{"compound": "CsKEu2Sb2", "space_group": "P4mm, no. 99", "method": "r2SCAN+U", "asymptotic Curie temperature [K]": -12}
{"compound": "EuGa4", "space_group": "I4/mmm, no. 139", "method": "r2SCAN+U", "asymptotic Curie temperature [K]": -13, "observed": "Curie-Weiss temperature 2.27 K (in the basal plane, by magnetic susceptibility, on a single crystal)"}
{"compound": "murdochite-type Ni6MnO8", "space_group": "Fm-3m", "method": "r2SCAN", "asymptotic Curie temperature [K]": -382}
{"compound": "NbMoCo6", "space_group": "P-6m2, no. 187", "method": "r2SCAN", "asymptotic Curie temperature [K]": 94}
{"compound": "TiCrMn", "space_group": "Imma, no. 74", "method": "r2SCAN", "asymptotic Curie temperature [K]": 129, "spin-wave bandwidth [meV]": 595, "spin-wave stiffness [meV Å²]": 1070, "exchange stiffness [pJ/m]": 9.4}
{"compound": "MoPt12Ga3", "space_group": "P4/mmm, no. 123", "method": "r2SCAN", "asymptotic Curie temperature [K]": 171}
{"compound": "Ru2PdPt3", "space_group": "P4/mmm, no. 123", "method": "r2SCAN", "asymptotic Curie temperature [K]": 83}
{"compound": "Eu3InP3", "space_group": "Pnma, no. 62", "method": "r2SCAN+U", "asymptotic Curie temperature [K]": 29}